AgMnSc2C (space group #123) by DFT-HSE06 (remark: not the ground state) -> theoretical electronic band gap 0.0 eV
PdNiY2Ge (space group #44) by PET-OMat-S (machine-learned potential) -> volume 20 A^3/atom
CdFeRh4Al2 (space group P4/mmm) by DFT-PBEsol -> net spin moment 0.6 Bohr magnetons per atom
ferberite (iron tungstate) (space group #13), under biaxial strain of +2.25% in the (001) plane by DFT-HSE06 -> net spin moment 0.7 Bohr magnetons per atom
Ti4MoCo (space group Cmmm) by DFT-PBEsol -> DOS near EF (about ±0.2 eV) 1.377 states/eV per atom, modulus of rigidity (Hill average) 55.47 GPa, E_Hill 148.4 GPa, Poisson's ratio (Voigt–Reuss–Hill average) 0.338, aggregate compressional wave velocity VP 5.896 km s⁻¹, transverse sound velocity vt of the polycrystalline aggregate 2.920 km s⁻¹
Ti4Ta4TeSe3 (space group I4mm) by r²SCAN+rVV10+SOC -> formation enthalpy -0.8 eV atom⁻¹
CoIn6 (space group P4/mmm), +1% uniaxial strain along [100] by HISS -> DOS near EF (about ±0.2 eV) 0.447 states/eV per atom, energy difference ΔE with respect to the unstrained lattice 0.454 meV atom⁻¹, tension-positive uniaxial stress 0.667 GPa
UCu2P2O10 (space group C2/m) by PBEsol+U+D3(BJ) -> net spin moment 0.0 Bohr magnetons per atom
LiMgPdSn (space group P4222) by PET-OMat-S (machine-learned potential) -> volume 18 A^3/atom; vs experiment: LiMgPdSn (F-43m): volume = 16.54 Å³/atom (diffraction)
LaMgPO (space group R-3m) by DFT-r2SCAN -> volume 20 A^3/atom
Cd5Zn3S7Te (space group Cm) by DFT-HSE06 -> formation enthalpy -0.8 eV atom⁻¹
indium monosulfide (space group #139), under 1.5 GPa pressure by MS-PBEl -> volume 22 A^3/atom; vs experiment: InS (Pnnm) at ambient pressure: volume = 23.29 Å³/atom (diffraction)
Ta2TiWCo8 (space group P-4m2) by DFT-r2SCAN -> index of refraction n for 589 nm light 3.273, index of refraction n for 193 nm light 1.231
nickel diphosphide (space group #205), fixed PtP2 cell by DFT-PBEsol (remark: doubtful: differences from other cells or methods may come from unequal k-meshes, smearings or other settings) -> modulus of rigidity (Hill average) 73.18 GPa, E_Hill 161.8 GPa, C11 206.9 GPa, C12 -0.89 GPa, C44 57.70 GPa
Cd3GeO4 (space group #1) by DFT-r2SCAN -> volume 17 A^3/atom
molybdenum dioxide (space group #205) by LAK (remark: doubtful: it includes the strain energy of another functional's geometry) -> formation enthalpy -2.1 eV atom⁻¹; vs experiment: MoO2 (P21/c): formation enthalpy = -588.9 kJ/mol (298 K)